Simulation summary

monoclinic CsRbPb2STe2 [Cm, No. 8], [001]–[010] shear strain: +1.8% / DFT-PBEsol / lowest zone-center optical phonon frequency (negative if imaginary): 17.33 cm^-1
Ir2O3 [R-3c] / DFT-PBEsol / lowest zone-center optical phonon frequency (negative if imaginary): 150.0 cm^-1
cubic NaLaRuH6 [F-43m, No. 216] / DFT (r2SCAN) / lowest zone-center optical phonon frequency (negative if imaginary): 154.4 cm^-1 / ⟨ε∞⟩: 4.910 / static refractive index n(0) averaged over directions: 2.216 / linear birefringence (e-ray index minus o-ray index): 0.000
AlN [R3m], -1.6% uniaxial strain along [0001] / DFT-PBEsol / lowest zone-center optical phonon frequency (negative if imaginary): 138.7 cm^-1 / mean κ_lat (T = 300 K): 210.8 W m⁻¹ K⁻¹ / phonon thermal conductivity κph in the plane normal to c at room temperature: 231.9 W m⁻¹ K⁻¹ / average κL at room temperature (isotopically pure): 211.1 W m⁻¹ K⁻¹ [experiment: unstrained AlN (P63mc): thermal conductivity = 285 W/(m K) (295 K), thermal conductivity = 170 W/(m K) (packaging material)]
monoclinic La4Se5S [Pm, No. 6] / PET-MAD-S 1.6 (machine-learned potential) / lowest zone-center optical phonon frequency (negative if imaginary): 47.86 cm^-1
Lu5ScWO12 [P1] / PET-OMAD-S (machine-learned potential) / lowest zone-center optical phonon frequency (negative if imaginary): 68.11 cm^-1
BaScAgS2Se [Cmcm], at 2 GPa / DFT-PBEsol / lowest zone-center optical phonon frequency (negative if imaginary): 44.58 cm^-1
rhombohedral KLaS2 [R-3m, No. 166] / PBEsol+D3 / lowest zone-center optical phonon frequency (negative if imaginary): 99.56 cm^-1
YRu2Ga3 [P6/mmm] / PET-MAD-S 1.6 (machine-learned potential) / lowest zone-center optical phonon frequency (negative if imaginary): 101.5 cm^-1
monoclinic TiIn3N4 [Pm, No. 6] / DFT (r2SCAN) / lowest zone-center optical phonon frequency (negative if imaginary): 81.75 cm^-1
monoclinic GaAlP2 [C2/m, No. 12], at a pressure of 1 GPa / DFT-PBEsol / lowest zone-center optical phonon frequency (negative if imaginary): 69.31 cm^-1
CaCr2As2 [P-3m1] / DFT (r2SCAN) (remark: not the ground state) / lowest zone-center optical phonon frequency (negative if imaginary): 102.6 cm^-1
Rh2Zn4GeSi [P-6m2] / MACE-MPA-0 (machine-learned potential) / lowest zone-center optical phonon frequency (negative if imaginary): 74.26 cm^-1
cubic TiMnCoSn [F-43m, No. 216], (001) plane strained biaxially by +3% / HISS / lowest zone-center optical phonon frequency (negative if imaginary): 211.8 cm^-1
rhombohedral InGa4P2As3 [R3m, No. 160], at a pressure of 3 GPa / DFT (r2SCAN) / lowest zone-center optical phonon frequency (negative if imaginary): 42.46 cm^-1
orthorhombic CdZnTe2 [Pmm2, No. 25], (001) plane strained biaxially by +2% / bond-order (force field) / lowest zone-center optical phonon frequency (negative if imaginary): 36.26 cm^-1
tetragonal HfTiO4 [I41md, No. 109] / DFT (r2SCAN) / lowest zone-center optical phonon frequency (negative if imaginary): 56.99 cm^-1 / ⟨ε∞⟩: 5.571 / static refractive index n(0) averaged over directions: 2.360 / linear birefringence (e-ray index minus o-ray index): 0.156 [experiment: HfTiO4 (orthorhombic, Pbcn): refractive index = 2.2 (film, at 550 nm, annealed, XPS Hf:Ti 0.38:0.62)]
cubic ScAgCuIn [F-43m, No. 216], +2% biaxial strain parallel to (001), zero out-of-plane strain / DFT (r2SCAN) / lowest zone-center optical phonon frequency (negative if imaginary): 90.78 cm^-1
hexagonal LaNi3Cu2 [P6/mmm, No. 191], (0001) plane strained biaxially by +1.2% / DFT-PBEsol / lowest zone-center optical phonon frequency (negative if imaginary): 54.80 cm^-1
orthorhombic Mg2CdZnSe4 [Amm2, No. 38] / PET-OMAD-S+D3(BJ) (machine-learned potential) / lowest zone-center optical phonon frequency (negative if imaginary): 28.88 cm^-1 / mean κ_lat (T = 300 K): 4.008 W m⁻¹ K⁻¹ / average κL at room temperature (isotopically pure): 4.104 W m⁻¹ K⁻¹
orthorhombic Ga3AlPAs3 [Pmm2, No. 25] / DFT-PBEsol / lowest zone-center optical phonon frequency (negative if imaginary): 66.93 cm^-1
monoclinic Na4AuIBrCl [P2/m, No. 10], -1.6% axial strain in the [001] direction / DFT (r2SCAN) / lowest zone-center optical phonon frequency (negative if imaginary): 37.13 cm^-1 / ⟨ε∞⟩: 3.460 / static refractive index n(0) averaged over directions: 1.860
tetragonal AgCuPS4 [I-4, No. 82], -4.5% biaxial strain parallel to (001), zero out-of-plane strain / PET-OMAD-S (machine-learned potential) / lowest zone-center optical phonon frequency (negative if imaginary): 59.08 cm^-1
cubic Rb2CdF6 [Fm-3m, No. 225] / vdW-DF-cx / lowest zone-center optical phonon frequency (negative if imaginary): 20.14 cm^-1